Task: estimate the optB86b-vdW result for TaW$_{3}$S$_{5}$Te$_{3}$ [Pm, No. 6].
Answer: calculated band gap 0.0 eV

Q: What does DFT-HSE06 give for CaCoNiGe$_{2}$ [I$\bar{4}$m2, No. 119] (-3% biaxial strain in the (001) plane, other dimensions held)?
A: The calculated band gap is 0.0 eV.

Task: estimate the PBEsol+U result for chalcopyrite-type zinc tin antimonide (+2.4% uniaxial strain along [110]) (remark: doubtful: the gap is so narrow that the bands may be crossed or inverted).
Answer: calculated band gap 0.0 eV
Experimentally, unstrained ZnSnSb2 (I-42d) has a band gap of 0.4 eV.

Q: What does vdW-DF2 give for Ir$_{2}$RhSe$_{8}$ [P$\bar{1}$, No. 2]?
A: The calculated band gap is 0.0 eV.

Task: estimate the MS1 result for SrIn [R$\bar{3}$m, No. 166] (started as R-3m).
Answer: calculated band gap 0.0 eV

Q: What does DFT-HSE06 give for GaAsS4 [I-4]?
A: The calculated band gap is 3.0 eV.

Task: estimate the DFT-HSE06 result for Sn$_{3}$Ge$_{3}$Se$_{5}$Te [P4mm, No. 99] (+0.8% biaxial strain in the (001) plane).
Answer: calculated band gap 0.5 eV

Q: What does DFT-r2SCAN give for Rb2Se5 [C2/m]?
A: The calculated band gap is 1.1 eV.